DFT results

Calculations on Li2ZnGeO4 (space group Pc) with r²SCAN+rVV10 yield a theoretical energy gap of 3.76 eV.
With HSE06, we obtain for Ca4Bi2O9 (space group P-3c1) a theoretical energy gap of 3.31 eV.
With r2SCAN, we obtain for MnTi15S32 (space group Cm) a theoretical energy gap of 0.00 eV.
Calculations on K4MgCl6 (space group R-3c) with r²SCAN+rVV10 yield a theoretical energy gap of 5.72 eV.
With HSE06, we obtain for alpha-CdSO4 a theoretical energy gap of 5.26 eV.
With r²SCAN+rVV10, we obtain for ordered Mg0.75Hg0.25Se (space group P-43m) a theoretical energy gap of 1.84 eV.
Calculations on SrBiO2(NO3) (space group Cm) with HSE06 yield a theoretical energy gap of 3.27 eV.
With r²SCAN+rVV10, we obtain for ordered Ga0.75Al0.25N (space group Pm) a theoretical energy gap of 2.89 eV. In experiments on Ga0.75Al0.25N (alloy, P63mc), the band gap is 3.95 eV (film, 106 nm, 300 K, spectroscopic ellipsometry).
With r2SCAN, we obtain for MgRu2P (space group Fm-3m) a theoretical energy gap of 0.00 eV.
Calculations on K4BaI6 (space group R-3c) with HSE06 yield a theoretical energy gap of 4.65 eV.
With HSE06, we obtain for LuBiS3 (space group Pnma) a theoretical energy gap of 2.44 eV.
With HSE06, we obtain for Y2Mo4O15 (space group P2_1/c) a theoretical energy gap of 4.95 eV. In experiments on Y2Mo4O15 (P21/c), the optical gap is 3.5 eV (roughly, from a Tauc plot for an indirect gap, at an unstated temperature, by diffuse reflectance, on a powder).